First-principles data

We ran r2SCAN on zinc-blende ZnPo and found that its volume is 31.6 Å³/atom. Experimentally, it has a volume of 31.39 Å³/atom (diffraction).
When Rh3Ni3Ru2Al8 (No. 123) (+0.5% (001) biaxial strain) is calculated with HSE06, the volume is 12.7 Å³/atom.
We ran PBEsol on W3Pb (No. 223) (+1.5% (111) biaxial strain) and found that its volume is 17.3 Å³/atom.
When TaFe4Au (No. 216) is calculated with HSE06 (remark: doubtful), the volume is 14.0 Å³/atom.
We ran MACE-MPA-0 (machine-learned potential) on Ta6GeSb (No. 200) and found that its volume is 17.8 Å³/atom.
We ran rigid-ion Morse (force field) on Ba3NiO4 (No. 167) (-1% [0001] uniaxial strain) and found that its volume is 18.8 Å³/atom.
We ran HSE06 on Ga6AlPSb6 (No. 44) (-3% (001) biaxial strain) and found that its volume is 26.6 Å³/atom.
We ran HSE06 on HgWO4 (Cmcm) and found that its volume is 13.5 Å³/atom. In experiments on HgWO4 (C2/c), the volume is 13.47 Å³/atom (295 K, diffraction).
We ran PBEsol on Ba3Nb2TiO9 (P-3m1) and found that its volume is 13.2 Å³/atom.
We ran r2SCAN on ordered Cs2AuAs0.5P0.5 (No. 38) and found that its volume is 36.2 Å³/atom.
When Y3ScGeBiSe2 (Pm) is calculated with r2SCAN, the volume is 25.5 Å³/atom.
When ScTlTe2O8 (No. 164) is calculated with MACE-MPA-0 (machine-learned potential), the volume is 19.4 Å³/atom.
When LaPdAl (No. 187) is calculated with PBEsol, the volume is 22.8 Å³/atom.
When AgLa2O3H (No. 71) is calculated with r2SCAN, the volume is 14.6 Å³/atom.
We ran PBEsol on CdZn2S2Se (No. 160) and found that its volume is 22.0 Å³/atom.
We ran PBEsol on KInO2 (No. 166) and found that its volume is 14.4 Å³/atom.